Task: estimate the r²SCAN result for RbLu2F7 (#119).
Answer: mass per unit volume 5.30 g cm⁻³, formation energy with respect to competing phases 91 meV per atom and cohesive energy of the solid 5.62 eV per atom

Task: estimate the r²SCAN+rVV10 result for K3ScCl6 (#14).
Answer: volume 27.2 Å³/atom

Q: What does GGA-PBEsol give for ZrCu4Ag (#216)?
A: The e-ph-limited resistivity at 300 K, minimised over current direction is 31.80 uOhm cm, the ρ_max/ρ_min over crystal directions is 1.00, the phonon contribution to the electrical resistivity at 77 K (Ziman formula) is 5.00 uOhm cm, the temperature coefficient of the phonon-limited resistivity at 300 K is 0.36 % per K, the Drude relaxation time at 300 K is 9.3 fs and the PBEsol plasma energy is 4.06 eV.

Task: estimate the r²SCAN result for SrBr2 (#164).
Answer: calculated direct band gap 5.08 eV

Q: What does r²SCAN give for Li4WO5 (#87)?
A: The magnetization M is 0.00 μB/atom.

Task: estimate the r²SCAN result for SrCa2SnS4 (#166).
Answer: calculated electronic band gap 2.07 eV

Measurements on CdS (F-43m) find a volume of 24.81 Å³/atom (diffraction).
Q: What does HSE06+D3 give for CdS (#194)?
A: The volume is 23.3 Å³/atom.

Task: estimate the r²SCAN+rVV10 result for Pt3Bi2Te2 (#166).
Answer: B_0 66 GPa, shear modulus 26 GPa and Young modulus 68 GPa

In experiments on LiB3O5 (Pna21), the volume is 8.98 Å³/atom (173 K, diffraction).
Q: What does r²SCAN, at 300 K with vibrations give for LBO (LiB3O5)?
A: The mean atomic volume at T = 300 K (r²SCAN, lattice vibrations included) is 9.02 Å³/atom.

Task: estimate the isotropic Eliashberg theory in PBEsol result for LaMgAg (#189).
Answer: superconducting T_c within the isotropic approximation to Eliashberg theory 1.6 K

Q: What does r²SCAN give for Cs2Zn(N3)4 (Pca21)?
A: The magnetization M is 0.00 μB/atom.

Q: What does r²SCAN give for La2Pd2Pb (#127)?
A: The ΔE_f is -0.91 eV per atom.

Q: What does r²SCAN give for SrMg2Al2 (#139)?
A: The e-ph-limited resistivity at 300 K, minimised over current direction is 12.60 uOhm cm, the ρ_max/ρ_min over crystal directions is 1.32, the ρ_ph(77 K) from Ziman's formula with r2SCAN is 2.05 uOhm cm, the r2SCAN phonon-limited TCR at 300 K is 0.374 % per K, the Drude momentum relaxation time at T = 300 K calculated with r²SCAN is 13.3 fs and the intraband plasma energy at the r2SCAN level is 4.95 eV.

Task: estimate the r²SCAN+rVV10 result for AuGeSb2Se5 (#10).
Answer: magnetization M 0.00 μB/atom

Q: What does r²SCAN+rVV10 give for layered perovskite Sr2MoO4 (I4/mmm)?
A: The mass per unit volume is 5.66 g cm⁻³, the formation energy with respect to competing phases is -6 meV per atom, the cohesive energy of the solid is 5.85 eV per atom and the N(E_F) is 0.14 per eV per atom.

As measured, SrTeO3 (C2) has a volume of 17.89 Å³/atom (295 K, diffraction).
Q: What does r²SCAN give for SrTeO3 (#14)?
A: The volume is 17.4 Å³/atom.